Calculated properties

Q: What does revTPSS give for pyrochlore Lu2V2O7 (space group Fd-3m)?
A: The net magnetic moment μ is 0.2 μB per atom.
When it is measured, the net moment is 0.176 μB/atom (at 5 K, by magnetisation measurements, on a polycrystal).

Q: What does PBEsol give for trigonal BaInFeF₆ (space group P3m1, #156)?
A: The net magnetic moment μ is 0.6 μB per atom.

Q: What does MGGAC give for tetragonal MnTe (space group I4̄m2, #119)?
A: The net magnetic moment μ is 0.0 μB per atom.

Q: What does r²SCAN+rVV10 give for tetragonal Ca₄Pt₂FeNiN₂ (space group I4/mmm, #139) (biaxial ε∥ = -0.8%, (001) plane)?
A: The net magnetic moment μ is 0.2 μB per atom.

Task: estimate the HSEsol result for tetragonal FeP (space group I4₁md, #109).
Answer: net magnetic moment μ 0.8 μB per atom

Task: estimate the PBEsol result for hexagonal Mn3Ge (space group P63/mmc) (-2.4% biaxial strain in the (11-20) plane).
Answer: net magnetic moment μ 1.0 μB per atom
In the lab, unstrained Mn3Ge (D0_22, I4/mmm) shows a saturation moment per atom of 0.23 μB (298 K, composition Mn3.4Ge).

Q: What does HSE06 give for rhombohedral NiPtO₃ (space group R3̄, #148)?
A: The net magnetic moment μ is 0.0 μB per atom.

Q: What does PBEsol+U give for cubic In₂MnZnF₆ (space group Fm3̄m, #225)?
A: The net magnetic moment μ is 0.5 μB per atom.